First-principles data

CuCr2Te3I in Ima2 was studied in r2SCAN meta-GGA, where its ΔH_f equals -0.41 eV/atom.
Ca4Ni3B4N4 in P-42m was studied in DFT (PBE), where its ΔH_f equals -0.81 eV/atom.
Within r2SCAN+rVV10, CoFeCl4 in Imma is found to have a ΔH_f of -1.11 eV/atom.
Ho2NiPt7 in Pm was studied in r2SCAN meta-GGA, where its ΔH_f equals -0.69 eV/atom.
NaLi2FeAs2 in I-42d was studied in r2SCAN meta-GGA, where its ΔH_f equals -0.51 eV/atom.
NiInCl3 in P63/mmc was studied in r2SCAN+U+rVV10, where its ΔH_f equals -0.98 eV/atom.
Ba2ThO4 in I4/mmm was studied in HSE06 hybrid DFT, where its ΔH_f equals -3.14 eV/atom.
Measurements on LuOCl (R-3m) find a formation enthalpy of -976.9 kJ/mol (powder, average of published experimental values). LuOCl in P4/nmm was studied in HSE06+D3, where its ΔH_f equals -3.28 eV/atom.
Within r2SCAN meta-GGA, ThRuI in P-3m1 is found to have a ΔH_f of -0.87 eV/atom.
Within r2SCAN meta-GGA, Lu2ThPt2 in R-3 is found to have a ΔH_f of -1.07 eV/atom.
Within PBE0, KTeF5 in I4mm is found to have a ΔH_f of -2.44 eV/atom.
Experimentally, Li3AlF6 (rhomb) has a formation enthalpy of -3376.5 kJ/mol, or -3.4995 eV/atom (298 K). Within r2SCAN meta-GGA, Li3AlF6 in P21/c is found to have a ΔH_f of -3.46 eV/atom.
HfFeB3 in Cmcm was studied in r2SCAN meta-GGA, where its ΔH_f equals -0.65 eV/atom.
In the lab, Na3P (P63/mmc) shows a formation enthalpy of -32 kcal/mol, or -0.347 eV/atom (Na3As type). Within LAK, Na3As-type Na3P is found to have a ΔH_f of -0.47 eV/atom.
Within r2SCAN meta-GGA, Sr2(CN2)Cl2 in C2/m is found to have a ΔH_f of -1.82 eV/atom.
ScHCl in R-3m was studied in vdW-DF3-opt2, where its ΔH_f equals -1.53 eV/atom.
Within HSEsol, cubic CsPbBr3 is found to have a ΔH_f of -1.38 eV/atom.
In the lab, Li2ZrO3 (C2/c) shows a formation enthalpy of -1762.3 kJ/mol (298 K). Within HSE06 hybrid DFT, monoclinic Li2ZrO3 in C2/c is found to have a ΔH_f of -2.84 eV/atom.
Within DFT (PBE), LiMn3FeF10 in C2 is found to have a ΔH_f of -2.35 eV/atom.
RbFeF3 in I4/mcm was studied in r2SCAN meta-GGA, where its ΔH_f equals -2.68 eV/atom.
Within r2SCAN meta-GGA, Ca4LaRu in C2/c is found to have a ΔH_f of -0.10 eV/atom.
Ba2(SeO3)(SeO4) in P21/c was studied in r2SCANh, where its ΔH_f equals -1.95 eV/atom.
Mn3PN4 in P-43m was studied in r2SCAN meta-GGA, where its ΔH_f equals -0.65 eV/atom.
Zr2NbMo in Cmmm (no spin) was studied in r2SCAN meta-GGA, where its ΔH_f equals 0.14 eV/atom.
Within r2SCAN+U, NiMn2MoO6 in R3 is found to have a ΔH_f of -1.84 eV/atom.
Na2Ta4W5H11 in P2/m was studied in r2SCAN meta-GGA, where its ΔH_f equals -0.15 eV/atom.
Within r2SCAN meta-GGA, U3ZrN4S2 in P-3m1 is found to have a ΔH_f of -1.89 eV/atom.
Ra4Bi2O in I4/mmm was studied in HSE06 hybrid DFT, where its ΔH_f equals -1.41 eV/atom.
Within r2SCAN+rVV10, In2SiF6 in Fm-3m is found to have a ΔH_f of -2.75 eV/atom.
Within r2SCAN meta-GGA, NaGdCuI5 in P-1 is found to have a ΔH_f of -1.20 eV/atom.
TlTaOCl4 in C2 was studied in r2SCAN+rVV10, where its ΔH_f equals -1.87 eV/atom.
Within r2SCAN+U, Li7CuFe2O10 in C2/m is found to have a ΔH_f of -1.71 eV/atom.